ordered Sn₀.₅Ge₀.₅O₂ (space group Pmn2₁, orthorhombic)
functional: HSE06
computed smallest direct gap: 3.006 eV

CsK₂AsO₄ (space group I4̄2m, tetragonal), at 10 GPa
functional: HSE06
computed smallest direct gap: 6.128 eV

Li₂YScSeS₃ (space group Pm, monoclinic)
functional: LDA
computed smallest direct gap: 1.459 eV

ordered Zn₀.₅Hg₀.₅S (space group P3m1, trigonal)
functional: r2SCAN
computed smallest direct gap: 0.636 eV

Sr3V2O8 (space group R-3m)
functional: HSE06
computed smallest direct gap: 5.555 eV
expt.: band gap 3.45 eV (powder, 295 K, UV-visible diffuse reflectance)

CaNbNO₂ (space group P4mm, tetragonal)
functional: PBEsol
computed smallest direct gap: 1.858 eV

Mg3CdO4 (space group P-6m2)
functional: revPBE0
computed smallest direct gap: 3.897 eV

Au₃PS₄ (space group I4̄2m, tetragonal)
functional: HSE06
remark: doubtful
computed smallest direct gap: 0.920 eV

LaThN₂I (space group P2₁/m, monoclinic)
functional: optB88-vdW
computed smallest direct gap: 2.434 eV

MgZn₅Se₄Te₂ (space group P31m, trigonal)
functional: HSE06
computed smallest direct gap: 2.304 eV

2H β-GaSe, uniaxial ε_[11̄00] = +1.5%, ε⊥ = 0
functional: rVV10
computed smallest direct gap: 0.236 eV
expt.: unstrained GaSe (P63/mmc): smallest direct gap 1.97 eV (powder, diffuse reflectance)

ordered Mg₀.₂₅Hg₀.₇₅S₀.₂₅Se₀.₅Te₀.₂₅ (space group Cm, monoclinic), +1.2% (100) biaxial strain
functional: PBEsol0
computed smallest direct gap: 1.199 eV

K₃Ta₂BiO₉ (space group P3̄m1, trigonal), +0.75% (0001) biaxial strain
functional: HISS
computed smallest direct gap: 4.472 eV
energy relative to the unstrained cell: 1.655 meV/atom
mean in-plane stress, positive in tension: 2.721 GPa

beta-BaHfP₂O₈, +1.5% biaxial (0001) strain at constant perpendicular cell length
functional: r2SCAN
computed smallest direct gap: 5.086 eV

VFe₄AlSi₂ (space group R3̄m, rhombohedral)
functional: r2SCAN
computed smallest direct gap: 0.738 eV

Ba₂CdWO₆ (space group I4/m, tetragonal), at 6 GPa
functional: LDA
computed smallest direct gap: 3.246 eV